## rhombohedral Zr2Fe3Ir [R-3m]
r2SCAN + spin-orbit coupling results
orbital moment of Zr for c-axis magnetisation: -0.043 Bohr magnetons
orbital moment of Fe for c-axis magnetisation: 0.058 Bohr magnetons
orbital moment of Ir for c-axis magnetisation: 0.071 Bohr magnetons
zirconium orbital moment m_orb for S ∥ a: -0.034 Bohr magnetons
iridium orbital moment m_orb for S ∥ a: 0.044 Bohr magnetons

## tetragonal Ni6IrPt [P4/mmm]
r2SCAN + spin-orbit coupling results
anisotropy constant K: 5.88 MJ/m³
anisotropy energy E_ani: 0.49 meV per magnetic atom
anisotropy field Ba: 18 T
magnetic hardness parameter: 3.37
upper bound on (BH)_max: 130 kJ/m³

## tetragonal NaAlGe [P4/nmm]
r2SCAN results
vL: 4.91 km s⁻¹
transverse sound velocity vt: 2.88 km s⁻¹
θD: 342 K

## orthorhombic Ti3NiIr2InAl2 [Amm2]
r2SCAN results
Ir NQCC (absolute value): 509 MHz
Ir NQR frequency ν_NQR (highest line): 267 MHz

## zinc-blende GeSi [F-43m], erbium on the silicon site (ErSi), under the most favorable growth conditions for the defect
r2SCAN with HSE06 band edges results
energy of formation for net charge +1 with the electron chemical potential at the VBM: 3.48 eV

## Mg2ZnS3 [Cc]
r2SCAN results
√⟨u²⟩ per Cartesian component for Mg at 298 K: 0.109 Å
√⟨u²⟩ per Cartesian component for Zn at 298 K: 0.108 Å
√⟨u²⟩ per Cartesian component for S at 298 K: 0.100 Å

## non-crystalline Zr33.33O66.67, chromium on the zirconium site (CrZr)
HSE06 results
remark: this method missed its lab check; a learned potential made the glass
spread (1σ) across sites of the vertical defect level above Ev for charge 0 to +1: 0.16 eV
spread (1σ) across sites of the vertical defect level above Ev for charge 0 to -1: 0.37 eV
spread (1σ) across sites of the vertical defect level above Ev for charge -1 to 0: 0.16 eV
spread (1σ) across sites of the vertical defect level above Ev for charge -1 to -2: 0.17 eV
spread (1σ) across sites of the vertical defect level above Ev for charge -2 to -1: 0.51 eV

## triclinic CrV2O6 [P-1]
r2SCAN+U shifted to the HSE06 gap results
principal refractive index at 589 nm (53° from b): 2.29
n(589 nm) at 36° from c: 2.36
RI at 589 nm (vibration direction 34° from a): 2.49

## indium monoselenide (0001) [P6_3/mmc]/bismuth telluride (0001) [R-3m] heterojunction
r2SCAN+rVV10 with HSE06 band edges results
valence-band offset (InSe minus Bi2Te3): -0.32 eV
conduction-band offset (InSe minus Bi2Te3): 0.72 eV

## trigonal Cs3NaCa2F9 [P-3m1]
r2SCAN results
spin-wave exchange stiffness D: 475 meV Å²
exchange stiffness A: 0.69 pJ/m

## tetragonal SrIrAuGa2 [P4/nmm], Au-197 Moessbauer spectrometry
r2SCAN results
QS(Au): 1.67 mm/s
Au-site Vzz: 15.7 ×10²¹ V/m²
quadrupole asymmetry parameter for gold: 0.00

## Ni2IrSe4 [Imma], 193Ir Mössbauer spectrum
r2SCAN results
QS(Ir): -1.45 mm/s
Ir-site Vzz: -9.35 ×10²¹ V/m²
quadrupole asymmetry parameter for iridium: 0.14

## monoclinic Y6Ir2O [P2_1/c], Ir-193 Moessbauer spectrometry
r2SCAN results
QS(Ir): 3.75 mm/s
Ir-site Vzz: 24.0 ×10²¹ V/m²
quadrupole asymmetry parameter for iridium: 0.27

## orthorhombic indium(I) bromide (InBr) [Cmcm]
MS2 results
calculated lowest direct bandgap: 1.22 eV
experiment: smallest direct gap 2.33 eV (2 K, polarised reflection)

## monoclinic Fe2RhPt6 [C2/m]
r2SCAN results
quadrupole asymmetry parameter for rhodium: 0.11

## orthorhombic LaPdPtZn2 [Imm2]
r2SCAN results
Pt-site Vzz: -28.4 ×10²¹ V/m²
quadrupole asymmetry parameter for platinum: 0.18

## Y6IrS4 [Cmcm]
r2SCAN results
Ir-site Vzz: -32.6 ×10²¹ V/m²
quadrupole asymmetry parameter for iridium: 0.53
Ir NQCC (absolute value): 643 MHz
Ir NQR frequency ν_NQR (highest line): 337 MHz

## monoclinic SnGeTe2 [Pm]
r2SCAN+rVV10 results
√⟨u²⟩ per Cartesian component for Sn at 0 K: 0.044 Å
√⟨u²⟩ per Cartesian component for Ge at 0 K: 0.052 Å
√⟨u²⟩ per Cartesian component for Te at 0 K: 0.042 Å

## NbSbO4 [Pna21], O vacancy, site 4a at 0.08 0.7 0.44, in the growth that favours it most
r2SCAN with HSE06 band edges results
remark: further charges may be stable
energy of defect formation with the Fermi level at the gap centre: 0.43 eV

## ScZrMn4 [F-43m]
r2SCAN + spin-orbit coupling results
manganese orbital moment m_orb for S ∥ a: 0.006 Bohr magnetons
orbital moment μL of Mn for b-axis magnetisation: 0.006 Bohr magnetons

## triclinic FeMo2O8(O2) [P-1]
r2SCAN+rVV10 results
m*h,∥c: 4.6 m0
hole effective mass at 23° from the normal to the ac plane: 32 m0

## LaTi2Fe9 [R-3m]
r2SCAN + spin-orbit coupling results
anisotropy constant K: 0.93 MJ/m³
anisotropy energy E_ani: 0.091 meV per magnetic atom
anisotropy field Ba: 1.9 T
magnetic hardness parameter: 0.88
upper bound on (BH)_max: 299 kJ/m³

## monoclinic SrMn3O6 [Cc]
r2SCAN results
Curie-Weiss temperature θCW: 39 K

## NiSe5 [Cmmm]
r2SCAN + spin-orbit coupling results
anisotropy constant K: 0.082 MJ/m³
anisotropy energy E_ani: 0.065 meV per magnetic atom